MgZnCd2F8 (Immm); GGA-PBEsol; theoretical E_g: 3.3 eV
In3AlGaAs5 (Cm), (010) surface, 4.2 Å film; PBE0@PBE; theoretical E_g: 2.9 eV
intermetallic RuCoNiAl (F-43m), (110) slab, d_slab = 8.1 Å; r²SCAN; theoretical E_g: 0.0 eV
Sn2GeSe6 (P-31m), 2D sheet, 1-layer; PBEsol+D3; theoretical E_g: 0.5 eV
diamond (carbon); HSE; theoretical E_g: 5.3 eV [experiment: band gap 5.47 eV (diamond II)]
Sn2Te3Se (Cm); HSE; theoretical E_g: 0.0 eV
bcc silver; revPBE; theoretical E_g: 0.0 eV [experiment: Ag (Fm-3m): band gap 0 eV (a metal, no gap)]
rock-salt lead selenide (Fm-3m); HSE; theoretical E_g: 0.9 eV [experiment: band gap 0.26 eV (halite, 298 K)]
Ga2AsSb (R3m), (11-20) slab, d_slab = 4.2 Å; GGA-PBEsol; theoretical E_g: 1.2 eV [experiment: bulk GaAs0.5Sb0.5 (alloy, F-43m): band gap 0.81 eV]
Na6I5Cl (C2/m); HSE06@PBE; theoretical E_g: 4.5 eV
intermetallic RuAl2 (I4/mmm), (100) slab, d_slab = 9.5 Å; HSE; theoretical E_g: 0.0 eV [experiment: bulk RuAl2 (Fddd): band gap 0.3 eV (polycrystal, 95% dense, Arrhenius fit of resistivity above 500 K)]
perovskite barium zirconium sulfide, (001) slab, d_slab = 3.5 Å; GGA-PBE; theoretical E_g: 0.6 eV [experiment: bulk BaZrS3 (perovskite, Pnma): band gap 1.73 eV (direct, UV-Vis and photoluminescence)]
Pt4S3Se3Te2 (Pm); r²SCAN; theoretical E_g: 0.0 eV
Cs2PdC2 (P-3m1), (11-20) surface, 5.7 Å film; HSE06@PBE; theoretical E_g: 1.7 eV
SnSi3 (Cmcm), (001) surface, 8.0 Å film, hydrogen-capped; LDA; theoretical E_g: 1.1 eV
wurtzite cadmium sulphide; GGA-PBE; theoretical E_g: 1.1 eV [experiment: band gap 2.42 eV (wurtzite, at Γ)]